Calculated properties

Crystal	Space group	System	Theory	Remark	Result	expt.
trigonal SrCa<sub>2</sub>Te<sub>3</sub>	#164	-	PBEsol	-	electron band mass 0.33 m_e	-
tetragonal RhCu<sub>2</sub>In	#123	+2.4% uniaxial strain along [001]	TM	-	density of states within about 0.2 eV of the Fermi energy 0.235 states/eV per atom; ⟨v<sub>F</sub>⟩ 6.891 10⁵ m/s; E<sub>strain</sub> 2.760 meV/atom; longitudinal stress in uniaxial tension (+) or compression (−) 3.269 GPa	-
tetragonal Mg<sub>2</sub>SnGeP<sub>4</sub>	#82	-	optB88-vdW	doubtful: it includes the strain energy of another functional's geometry	enthalpy of formation -0.33 eV/atom	-
tetragonal CaGa<sub>3</sub>Al	#107	-	r2SCAN+rVV10+SOC	-	cell volume per atom 20.0 Å³/atom	-
CsInW2O8	P-3m1	-	HSE06	-	theoretical direct band gap 6.409 eV	-
K3AuO2	Ibam	-	r2SCAN+D3(BJ)	-	theoretical energy band gap 2.60 eV	-
skippenite (Bi<sub>2</sub>Se<sub>2</sub>Te)	-	+1.2% shear strain between [1-100] and [11-20]	HSE06+D3(BJ)	-	theoretical direct band gap 1.026 eV; E<sub>strain</sub> 0.425 meV/atom; shear stress τ 0.393 GPa	unstrained Bi2Se2Te (alloy, R-3m): band gap 0.25 eV (ARPES at 10-80 K)
orthorhombic MoP<sub>2</sub>	#36	-1% biaxial strain in the (100) plane	vdW-DF3-opt1	-	density of states within about 0.2 eV of the Fermi energy 0.176 states/eV per atom; E<sub>strain</sub> 3.800 meV/atom; average in-plane stress (tensile positive) -4.174 GPa	-
trigonal BaSr<sub>3</sub>Al<sub>8</sub>	#156	on the lattice of BaCa3Al8	r2SCAN	-	ρ<sub>ph</sub>(300 K) in the ab plane 24.14 micro-ohm cm; phonon contribution to the c-axis resistivity at 300 K 36.29 micro-ohm cm; electron-phonon coupling strength λ 0.413; conduction-electron mean free path at 300 K 7.043 nm	-
rhombohedral Na<sub>4</sub>RaP<sub>2</sub>	#166	-1% uniaxial strain along [1-100]	r2SCAN	without LO-TO splitting	maximum zone-center phonon frequency (no LO-TO splitting) 249 cm-1	-
As4Se3Te3	Cm	-3% biaxial strain in the (100) plane, other dimensions held	M08-SO	-	theoretical direct band gap 2.393 eV	-
triclinic MgInAlSe<sub>3</sub>S	#1	-	optB88-vdW	doubtful: it includes the strain energy of another functional's geometry	enthalpy of formation -0.99 eV/atom	-
monoclinic VCdI<sub>4</sub>	#12	-	HSE06+D3(BJ)	-	magnetization M 0.50 μB/atom	-
rhombohedral Bi2Te3	R-3m	-1.2% uniaxial strain along [1-100]	PET-OMat-S+D3(BJ) (machine-learned potential)	-	cell volume per atom 33.7 Å³/atom	unstrained Bi2Te3 (R-3m): volume 33.95 Å³/atom (diffraction)
orthorhombic Sn<sub>3</sub>SeTe<sub>2</sub>	#71	-	MVS	-	theoretical energy band gap 0.00 eV	-
MgHg4Se5	I-4	-	MACE-MPA-0 (machine-learned potential)	without LO-TO splitting	maximum zone-center phonon frequency (no LO-TO splitting) 241 cm-1	-
In4AlPAs4	I-4m2	-	PBEsol	without LO-TO splitting	maximum zone-center phonon frequency (no LO-TO splitting) 344 cm-1	-
tetragonal GaAl<sub>4</sub>N<sub>5</sub>	#82	-	PBEsol	-	elastic stiffness c13 155.3 GPa; elastic stiffness c33 283.5 GPa; elastic stiffness c44 172.1 GPa; ν<sub>VRH</sub> 0.255; empirically predicted hardness H<sub>V</sub> 17.48 GPa; polycrystalline P-wave velocity 9.553 km s⁻¹	-
PdTeSe	P21/c	+0.8% uniaxial strain along [010]	r2SCAN	-	density of states within about 0.4 eV of the Fermi energy 0.513 states/eV per atom	-
tetragonal Mg<sub>2</sub>CdZnSe<sub>4</sub>	#115	-	PET-OMat-S+D3(BJ) (machine-learned potential)	-	cell volume per atom 25.7 Å³/atom	-
monoclinic La<sub>2</sub>Pt<sub>2</sub>IBr	#12	-	rVV10	-	K<sub>0</sub> 32 GPa	-
tetragonal NaLi<sub>3</sub>O<sub>2</sub>	#115	-	rMGGAC	doubtful	directional harmonic mean hole mass ⟨1/m<sub>h</sub>*⟩⁻¹ 1.923 m_e	-
tetragonal WRu<sub>2</sub>Ni	#139	-	HISS	doubtful: it relaxed to a cell whose proportions differ from the given one's by over 8%	density of states within about 0.2 eV of the Fermi energy 0.720 states/eV per atom; ⟨v<sub>F</sub>⟩ 5.197 10⁵ m/s	-
B1 ZrN	-	-0.8% biaxial strain in the (110) plane	PBEsol	-	resistivity ρ at 300 K 10.8 micro-ohm cm	unstrained ZrN (cubic, Fm-3m): resistivity 20 μΩ cm (293 K)